Computed values

| formula | symmetry | case | functional | remark | ε(0) | observed |
|---|---|---|---|---|---|---|
| orthorhombic AcBr<sub>2</sub>I | Cmcm | uniaxial [010] strain of +2% | DFT-PBEsol | - | 10.2 | - |
| TlGa4AlP6 | P3m1 | - | DFT-PBEsol | doubtful | 13.9 | - |
| cubic BaH<sub>6</sub>IrNa | F-43m | - | DFT-r2SCAN | - | 9.3 | - |
| monoclinic K<sub>2</sub>RbS<sub>6</sub>Sc<sub>3</sub> | Cm | - | DFT-r2SCAN | - | 13.1 | - |
| tetragonal GeHf<sub>3</sub>O<sub>8</sub> | I-42m | - | DFT-PBEsol | - | 23.7 | - |
| tetragonal CaFI | P4/nmm | - | DFT-PBEsol | - | 8.5 | - |
| rhombohedral HKSe | R3m | - | DFT-PBEsol | - | 6.2 | - |
| AlGa3S2Te4 | P1 | - | DFT-PBEsol | - | 12.2 | - |
| rhombohedral BaIn<sub>2</sub>O<sub>6</sub>Sn | R3 | - | DFT-PBEsol | doubtful | 14.2 | - |
| monoclinic Be<sub>2</sub>BiP<sub>3</sub>Si<sub>2</sub> | C2 | - | N12 | doubtful | 12.8 | - |
| tetragonal zircon BiO<sub>4</sub>V | I4<sub>1</sub>/amd | - | DFT-PBEsol | doubtful: two programs disagree under PBEsol | 38.5 | BiO4V (C2/c): static permittivity = 68 (polycrystal, microwave measurement at 5 GHz) |
| cubic Al<sub>3</sub>BN<sub>4</sub> | P-43m | (110)-plane biaxial strain: +0.5% | r2SCAN+D4 | - | 9.8 | - |
| tetragonal F<sub>3</sub>Li<sub>2</sub>Rb | I4/mmm | - | r2SCAN+D3(BJ) | - | 7.1 | - |
| rhombohedral KRb2Cu3As2 | R-3m | - | DFT-PBEsol | - | 13.8 | - |
| tetragonal BiCa<sub>2</sub>Rb<sub>2</sub>Sb | P4mm | uniaxial [100] strain of -3% | DFT-PBEsol | doubtful | 11.7 | - |
| tetragonal Mg<sub>4</sub>SSe<sub>2</sub>Te | P-4m2 | uniaxial [110] strain of +0.8% | DFT-r2SCAN | - | 6.9 | - |